DFT results

Experiment gives NaV2O5 (Pmmn) an electronic permittivity of 4.9 (single crystal, along a, 300 K, oscillator fit to infrared reflectivity). Within PBEsol, NaV2O5 [Pmmn] (on the r2SCAN+U structure) (remark: on the structure from r²SCAN+U) is found to have an ε_inf of 7.74.
Measurements on Ag8SnSe6 (Pmn21) find a volume of 22.80 Å³/atom (diffraction). β-Ag8SnSe6 was studied in vdW-DF3-opt2 (remark: it relaxed far from the starting structure), where its mean atomic volume equals 22.8 Å3/atom.
Experiment gives BiVO4 (Pbcn) a volume of 13.44 Å³/atom (diffraction). Within revPBE, tetragonal scheelite BiVO4 [I4_1/a] is found to have a mean atomic volume of 13.4 Å3/atom.
Within B3LYP, joegoldsteinite (MnCr2S4) is found to have an E_form of -1.17 eV atom⁻¹.
Experiment gives BaSe (Fm-3m) a bulk modulus of 43 GPa (high-pressure x-ray diffraction). NaCl-type BaSe was studied in PBEsol, where its incompressibility equals 40 GPa.
Measurements on NdPO4 (P21/c) find b = 6.95 Å (diffraction, on the paper's own axes). NdPO4 [P21/c] was studied in MS2, where its cell length a equals 6.367 Å, its lattice parameter b equals 6.965 Å, its c lattice constant equals 8.113 Å and its crystallographic angle β equals 125.90 deg.
monoclinic K2AgIn3Se6 [C2/c] was studied in LAK, where its cell length a equals 11.948 Å, its lattice parameter b equals 11.926 Å, its c lattice constant equals 21.513 Å and its crystallographic angle β equals 98.10 deg.
In the lab, InGaO3 (P63/mmc) shows a = 3.31, c = 12.039 Å (diffraction). hexagonal InGaO3 [P63/mmc] was studied in r2SCAN+rVV10, where its cell length a equals 3.313 Å and its c lattice constant equals 12.013 Å.